Simulation summary

tetragonal Sr2RuNiSi2 [P-4m2] by r2SCAN meta-GGA -> average volume per atom 24.1 Å3/atom
scheelite-type KTcO4 [I41/a] by r2SCAN meta-GGA -> average volume per atom 16.7 Å3/atom [experiment: volume = 16.99 Å³/atom (diffraction)]